DFT results

We ran DFT-LDA on Ti2CN [R-3m] (+3% biaxial strain in the (0001) plane) and found that its N(E) within ~0.2 eV of E_F is 0.330 states/eV per atom and its ⟨v_F⟩ is 5.806 10⁵ m/s.
We ran MACE-MPA-0 (machine-learned potential) on ordered Ge0.75Si0.25O2 [Cmmm] and found that its E_f is -2.03 eV atom⁻¹.
We ran GGA-PBEsol on ThGeS [I4/mmm] and found that its crystal density is 8.605 g/cc, its mean NN distance is 2.842 angstrom, its cell parameter a is 3.920 angstrom, its c-axis lattice parameter is 16.91 angstrom and its average of the 9 shortest interatomic distances from the S site is 3.160 angstrom. Experiment gives ThGeS (I4/mmm) a = 3.941, c = 17.14 Å (diffraction). Experiment gives ThGeS (tetragonal, P4/nmm) a density of 8.4 g/cm³ (powder, X-ray density).
We ran PET-OMat-S+D3(BJ) (machine-learned potential) on ordered AlP0.6As0.4 [I-4m2] (-2.25% biaxial strain in the (110) plane, other dimensions held) and found that its strain energy E_s is 12.79 meV per atom and its half-trace of the in-plane stress tensor (compression negative) is -4.486 GPa.
We ran GGA-PBEsol on Pt5CoSi2Ge [Pm] (+1% biaxial strain in the (001) plane) and found that its cell parameter a is 6.379 angstrom, its length of lattice vector b is 3.634 angstrom, its c-axis lattice parameter is 6.328 angstrom, its crystal density is 15.14 g/cc, its mean NN distance is 2.390 angstrom and its smallest first-neighbour distance of cobalt is 2.315 angstrom.
We ran GGA-PBE on ordered InGa0.5Al0.5O3 [P-6m2] and found that its cell parameter a is 3.329 angstrom, its c-axis lattice parameter is 12.12 angstrom, its crystal density is 6.028 g/cc, its mean NN distance is 1.985 angstrom, its smallest first-neighbour distance of gallium is 1.922 angstrom and its distance from gallium to the furthest atom in its first coordination sphere is 2.002 angstrom.
We ran rev-vdW-DF2 on W3PtS8 [P-6m2] and found that its E_f is -0.67 eV atom⁻¹.
We ran PET-OMat-S (machine-learned potential) on WMn [P4/mmm] and found that its bulk modulus is 238 GPa.